crystal & space group & system & method & V/N [Å³/atom] & experiment \\
\hline
IrPtGe$_2$ & Pmn2$_1$, No. 31 & - & DFT (PBEsol) & 15.7 & - \\
NbTa$_2$MoS$_8$ & P$\bar{6}$m2, No. 187 & - & DFT-LDA & 17.9 & - \\
purple plague (AuAl$_2$) & Fm$\bar{3}$m, No. 225 & ε_[001] = +0.75%, uniaxial & DFT (PBEsol) & 18.0 & unstrained AuAl2 (Fm-3m): volume = 18.00 Å³/atom (diffraction) \\
Ba4CaO5 & I4/mmm & - & WC & 19.5 & - \\